Calculated properties

With PBE+U, we obtain for rhombohedral Rb2AgMn3F12 (R-3m) a magnetic moment of 0.7 μB/atom.
Calculations on trigonal Na2AgI3 (P-3m1) (+1.6% biaxial strain in the (0001) plane) with SevenNet-0 (machine-learned potential) (remark: without LO-TO splitting) yield a highest zone-center phonon of 151 cm-1.
With MACE-MPA-0 (machine-learned potential), we obtain for tetragonal LaGeSn (I-4m2) a volume of 28 Å³/atom.
With DFT (PBE), we obtain for trigonal Ga2AlN3 (P3m1) (+1.5% uniaxial strain along [11-20]) an electron effective mass of 0.21 m_e.
With DFT (PBEsol), we obtain for trigonal Cd8S3Te5 (P3m1) (-1% uniaxial strain along [0001]) a lattice constant a of 4.429 Å, a lattice constant c of 28.64 Å, a density of 5.577 g/cm³, a mean distance to the nearest neighbour of 2.647 Å, a shortest distance from Te to its first shell of neighbours of 2.763 Å and a longest distance from Te to its first shell of neighbours of 2.810 Å.
Calculations on orthorhombic tridymite (SiO2) (C2221) (+1.2% uniaxial strain along [100]) with DFT (LDA) yield an energy relative to the unstrained cell of 0.368 meV/atom and a uniaxial stress, positive in tension of 0.733 GPa.
With MEAM (force field), we obtain for rhombohedral CoPd (R-3m) (+2.25% uniaxial strain along [0001], other dimensions held) an energy relative to the unstrained cell of 10.66 meV/atom and a uniaxial stress, positive in tension of 11.14 GPa.
Calculations on a sheet of VS2 (+2% biaxial strain in its plane) with PBEsol+U yield an ionization potential of 6.4 eV.
With PW91, we obtain for orthorhombic LiScHf2O6 (Pmm2) (remark: doubtful) a hole mass (harmonic mean over directions) of 5.385 m_e.
With DFT (PBEsol), we obtain for WO3 (Pm-3m) a calculated band gap of 0.6 eV. In experiments on WO3 (P21/c), the band gap is 2.7 eV.
With DFT (PBE), we obtain for orthorhombic WRuIr2O8 (Cmmm) (-0.5% biaxial strain in the (010) plane) a lattice constant a of 6.471 Å, a lattice constant b of 6.658 Å, a lattice constant c of 6.157 Å, a density of 9.983 g/cm³, a mean distance to the nearest neighbour of 1.958 Å and a shortest distance from Ir to its first shell of neighbours of 1.998 Å.
Calculations on Ge3SSe5 (P3m1) with DFT (PBE) yield a density of states within about 0.2 eV of the Fermi level of 0.239 states/eV per atom.
Calculations on tetragonal SrRuN2 (P4/nmm) with PET-MAD-S 1.6 (machine-learned potential) (remark: without LO-TO splitting) yield a highest zone-center phonon of 735 cm-1.
With DFT (PBE), we obtain for AgFeO2 (Cmcm) a volume of 13 Å³/atom. In experiments on AgFeO2 (R-3m), the volume is 12.39 Å³/atom (diffraction).
With DFT (r2SCAN), we obtain for orthorhombic InGa3As2Sb2 (Amm2) (+3% biaxial strain in the (010) plane) a calculated band gap of 0.0 eV.
Calculations on tetragonal VFe2Sn (I4/mmm) (+0.5% biaxial strain in the (100) plane) with DFT (PBE) yield a volume of 14 Å³/atom. As measured, unstrained VFe2Sn (Fm-3m) has a volume of 13.23 Å³/atom (diffraction).